{"compound": "TaReS2Se2", "space_group": "P3m1", "method": "PBE+D3(BJ)", "average volume per atom [Å³ per atom]": 19.1}
{"compound": "Pb2Cd2CuAu", "space_group": "F222, #22", "system": "+3% axial strain in the [001] direction", "method": "DFT (PBE)", "unit-cell edge length a [Å]": 5.361, "b [Å]": 9.972, "unit cell dimension c [Å]": 10.53, "mass density [g cm⁻³]": 10.62, "mean nearest-neighbour distance [Å]": 2.908, "shortest Pb–neighbor distance in the first coordination shell [Å]": 3.093}
{"compound": "AgPtMg2", "space_group": "P4/mmm, #123", "method": "DFT (PBEsol)", "D(E) averaged from about 0.2 eV below to about 0.2 eV above EF [states/eV per atom]": 0.331, "average Fermi velocity [10⁵ m/s]": 7.954}
{"compound": "ZnFe6Ge", "space_group": "P2/m, #10", "method": "WC", "theoretical band gap [eV]": 0.00}
{"compound": "HfN", "space_group": "P6_3/mmc, #194", "method": "DFT (r2SCAN)", "average volume per atom [Å³ per atom]": 11.5, "experiment": "HfN (Fm-3m): volume = 11.53 Å³/atom (diffraction)"}
{"compound": "In2SeS", "space_group": "P-6m2, #187", "system": "+1% biaxial strain parallel to (0001)", "method": "r2SCAN+D3(BJ)", "hole eff. mass (directional harmonic avg.) [m₀]": 0.251, "E(ε) − E(0) [meV/atom]": 1.528, "mean in-plane stress (negative in compression) [GPa]": 0.885}
{"compound": "TiZrPb2O6", "space_group": "P4/mmm, #123", "method": "DFT (r2SCAN)", "unit-cell edge length a [Å]": 4.072, "unit cell dimension c [Å]": 8.062, "mass density [g cm⁻³]": 8.066, "mean nearest-neighbour distance [Å]": 2.149, "shortest Pb–neighbor distance in the first coordination shell [Å]": 2.787, "longest Pb–neighbour distance in the first coordination sphere [Å]": 2.946}
{"compound": "Sc2AlN3", "space_group": "Immm", "system": "+3% biaxial strain in the (001) plane", "method": "r2SCAN+rVV10", "remark": "doubtful", "average electron effective mass [m₀]": 0.36}
{"compound": "NbZrSr2O6", "space_group": "P4/mmm, #123", "system": "under 16 GPa pressure", "method": "rev-vdW-DF2", "D(E) averaged from about 0.2 eV below to about 0.2 eV above EF [states/eV per atom]": 0.197}
{"compound": "MoWN2", "space_group": "P-6m2, #187", "system": "-1% biaxial strain parallel to (0001)", "method": "PET-MAD-S 1.6 (machine-learned potential)", "E(ε) − E(0) [meV/atom]": 3.294, "mean in-plane stress (negative in compression) [GPa]": -5.511}
{"compound": "GaAlN2", "space_group": "P3m1", "method": "DFT (PBE)", "remark": "without LO-TO splitting", "highest phonon wavenumber at q = 0 (without LO–TO splitting) [cm⁻¹]": 684}
{"compound": "Ca3AsSb", "space_group": "Pmm2, #25", "system": "-1% biaxial strain parallel to (001)", "method": "DFT (PBE)", "theoretical minimum direct band gap [eV]": 0.770}
{"compound": "Pt2Bi3As", "space_group": "P21", "method": "DFT (PBEsol)", "average volume per atom [Å³ per atom]": 23.4}
{"compound": "PbGe3", "space_group": "P3m1, #156", "method": "SevenNet-l3i5 (machine-learned potential)", "shear modulus (VRH average) [GPa]": 13.64, "E_Hill [GPa]": 37.52, "C11 [GPa]": 65.60, "C12 [GPa]": 38.20, "C13 [GPa]": 41.68, "C33 [GPa]": 80.71}
{"compound": "SbNbO4", "space_group": "Pna2_1, #33", "system": "+1% biaxial strain parallel to (001)", "method": "DFT (PBEsol)", "E(ε) − E(0) [meV/atom]": 1.225, "mean in-plane stress (negative in compression) [GPa]": 1.458}
{"compound": "CdTe", "space_group": "P6_422, #181", "system": "-2% axial strain in the [0001] direction", "method": "Stillinger-Weber (force field)", "E(ε) − E(0) [meV/atom]": 1.015, "uniaxial tensile stress (negative in compression) [GPa]": -0.494}
{"compound": "PbCd3Se2Te2", "space_group": "Pm", "method": "SevenNet-l3i5 (machine-learned potential)", "lowest zone-center optical phonon frequency (negative if imaginary) [cm⁻¹]": 10.97}
{"compound": "LaOCl", "space_group": "P4/nmm", "method": "DFT (PBE)", "theoretical minimum direct band gap [eV]": 4.029}
{"compound": "cubic perovskite TiBaO3", "method": "PET-MAD-S 1.6 (machine-learned potential)", "lowest zone-center optical phonon frequency (negative if imaginary) [cm⁻¹]": -210.5}
{"compound": "LiNO3", "space_group": "R3m, #160", "method": "r2SCAN+D3(BJ)", "theoretical minimum direct band gap [eV]": 2.944}
{"compound": "Cr2HF", "space_group": "P-4m2", "method": "DFT (PBE)", "remark": "not the ground state", "formation energy per atom [eV/atom]": -0.21}
{"compound": "NiAl3", "space_group": "R-3m", "method": "LDA (VWN)", "D(E) averaged from about 0.2 eV below to about 0.2 eV above EF [states/eV per atom]": 0.287, "average Fermi velocity [10⁵ m/s]": 7.219}
{"compound": "MoWS4", "system": "2D sheet, uniaxial strain of -1% parallel to the shortest primitive vector", "method": "GFN1-xTB (tight binding)", "theoretical minimum direct band gap [eV]": 1.813}
{"compound": "HgAu5SbO6", "space_group": "P-31c, #163", "method": "PBE+D3", "theoretical band gap [eV]": 0.00}